Calculated properties

Crystal, Space group, Functional, Result, experimental value
Lu2NiSn6, Cmmm, DFT-r2SCAN, magnetic moment 0.00 μB/atom, -
Lu2Y3In3, P6_3/mcm, DFT-r2SCAN, formation energy -0.52 eV/atom, -
HfAsI, Pmmn, r²SCAN+D4, magnetic moment 0.00 μB/atom, -
NaBaP, P63/mmc, r²SCAN+rVV10, volume 28.1 Å³/atom, NaBaP (P-62m): volume 28.37 Å³/atom (diffraction)
Na2PbSeBr2, I4/mmm, optB86b-vdW, magnetic moment 0.00 μB/atom, -
RbB2F7, Cm, r²SCAN+rVV10, "lowest optical vibration at Γ -36 cm⁻¹; highest vibration at Γ, with the longitudinal shift 1308 cm⁻¹", -
SbOI, P4/nmm, r²SCAN+D4, formation energy -0.89 eV/atom, -
LiSbS2, Cc, r²SCAN+rVV10, density 3.79 g/cm³; energy above competing phases 29 meV/atom; cohesive energy 3.41 eV/atom, -
BiAsO3, Pna21, DFT-PBEsol, volume 16.7 Å³/atom, -
Ba4Sb5Br2, I4/mmm, r²SCAN+rVV10, volume 34.9 Å³/atom, -
ErCuSb2, P4/nmm, "r²SCAN, harmonic", mean force constant of Sb by r2SCAN 114 N/m, -
Ti2TaGe2, Cmmm, DFT-r2SCAN, formation energy -0.61 eV/atom, -